Simulation summary

Within CHGNet 0.3.0+D3(BJ) (machine-learned potential), rhombohedral BaTiO3 (-0.8% equibiaxial strain in (10-10)) (remark: without LO-TO splitting) is found to have a maximum zone-center phonon frequency (no LO-TO splitting) of 513 cm-1. When unstrained BaTiO3 (R3m) is measured, the highest zone-centre phonon is 522 cm⁻¹ (single crystal, Raman scattering).
orthorhombic In3GaSb4 in Pmm2, No. 25 was studied in PBEsol, where its bulk modulus equals 45 GPa.
Within PBEsol, hexagonal TaFeGe in P-62m, No. 189 (alternating spin-up and spin-down (0001) planes) is found to have a volume per atom of 14.0 Å^3/atom.
Within LDA, trigonal Si3H in P-3m1, No. 164 (+2% biaxial (0001) strain at constant perpendicular cell length) is found to have a softest optical mode frequency at q = 0 (negative if unstable) of 77.41 cm-1.